Computed values

DFT (PBE) predicts that Rh<sub>2</sub>ZrGa [I4/mmm] has a magnetization M of 0.0 μ_B/atom. HSE06 hybrid DFT gives HgTlAs [Pnma] a calculated energy gap of 0.0 eV. PBE0 predicts that Na(ClO4)He4 [F-43m] has an E<sub>f</sub> of -0.3 eV atom⁻¹. r2SCAN meta-GGA predicts that Pb<sub>2</sub>ReTcO<sub>6</sub> [Imma] has an E<sub>f</sub> of -1.5 eV atom⁻¹. r2SCAN+rVV10 gives Y<sub>2</sub>Mn<sub>3</sub>Cu [R-3m] a relative change in magnetic moments Δm/m at ΔV/V = +1% of 0.72 %. r2SCAN meta-GGA gives NbH<sub>3</sub> [Fm-3m] a V/N of 6 Å³ per atom. r2SCAN meta-GGA predicts that Co<sub>2</sub>Cr<sub>9</sub>S<sub>16</sub> [R3m] has an E<sub>f</sub> of -0.9 eV atom⁻¹. HSE06 hybrid DFT predicts that LaPaO<sub>4</sub> [P4/mmm] has a calculated energy gap of 3.9 eV. r2SCAN+rVV10 predicts that HfZrAsTe2 [R3m] has a calculated energy gap of 0.0 eV. r2SCAN+U predicts that KCrF<sub>3</sub> [P3<sub>1</sub>21] has a V/N of 15 Å³ per atom. When KCrF3 (I4/mcm) is measured, the volume is 14.69 Å³/atom (diffraction). r2SCAN+rVV10 gives NaRuO<sub>2</sub> [P-1] (NM calculation) an E<sub>f</sub> of -1.4 eV atom⁻¹. r2SCAN meta-GGA predicts that AgLaF<sub>4</sub> [I4/mcm] has a calculated energy gap of 3.2 eV. r2SCAN meta-GGA predicts that Ba2SrTeO6 [R-3] has a V/N of 16 Å³ per atom. HSE06 hybrid DFT predicts that rock-salt CrN [Fm-3m] has a calculated energy gap of 1.5 eV. r2SCAN meta-GGA gives MgAlV<sub>3</sub>N<sub>5</sub> [P3m1] a K<sub>0</sub> of 287 GPa. r2SCAN+U gives MgFe(SO4)2 [C2/m] a crystal density of 3.33 g/cm³ and a formation energy ΔE<sub>cp</sub> relative to the most competing phases of -3 meV atom⁻¹. r2SCAN meta-GGA predicts that NiAs-type VP has a crystal density of 4.86 g/cm³, a formation energy ΔE<sub>cp</sub> relative to the most competing phases of -69 meV atom⁻¹, a cohesive energy per atom of 4.95 eV atom⁻¹ and a density of states at the Fermi level of 0.38 per eV per atom. Measurements on VP (P63/mmc) find a density of 4.993 g/cm³ (X-ray). HSEsol predicts that Tl<sub>2</sub>PbCdTe<sub>4</sub> [I-42m] has an E<sub>f</sub> of -0.3 eV atom⁻¹. r2SCAN+U gives Mn2As2O7 [C2/m] a crystal density of 4.41 g/cm³ and a formation energy ΔE<sub>cp</sub> relative to the most competing phases of -8 meV atom⁻¹. r2SCAN+rVV10 gives Li<sub>3</sub>TaS<sub>4</sub> [P-43m] a V/N of 27 Å³ per atom. r2SCAN meta-GGA gives MgMn<sub>2</sub>As<sub>2</sub> [P-4m2] a crystal density of 4.34 g/cm³, a formation energy ΔE<sub>cp</sub> relative to the most competing phases of -27 meV atom⁻¹ and a cohesive energy per atom of 3.34 eV atom⁻¹. r2SCAN meta-GGA predicts that Pd<sub>2</sub>Cu [I4/mmm] has an E<sub>f</sub> of -0.1 eV atom⁻¹. r2SCAN meta-GGA predicts that Li<sub>3</sub>Hg [P6/mmm] has a crystal density of 5.18 g/cm³, a formation energy ΔE<sub>cp</sub> relative to the most competing phases of 118 meV atom⁻¹, a cohesive energy per atom of 1.47 eV atom⁻¹ and a density of states at the Fermi level of 0.28 per eV per atom. r2SCAN meta-GGA predicts that Ta2Ru5IrB [P4/nmm] has a V/N of 14 Å³ per atom.